Simulation summary

r2SCAN gives orthorhombic K2SiP2 (Ibam, no. 72) a volume of 27 Å³ per atom.
r2SCAN+rVV10 predicts that monoclinic CdLi2Cl4 (P2_1/m, no. 11) has a mass per unit volume of 2.90 g/cm3 and a cohesive energy of 3.19 eV per atom.
HSE06 gives orthorhombic HfK2F6 (Cmcm, no. 63) a calculated minimum direct band gap of 9.18 eV.
PBE predicts that tetragonal Au2BaO4 (I4_1/a, no. 88) has a volume of 16 Å³ per atom. As measured, Au2BaO4 (I41/a) has a volume of 15.14 Å³/atom (diffraction).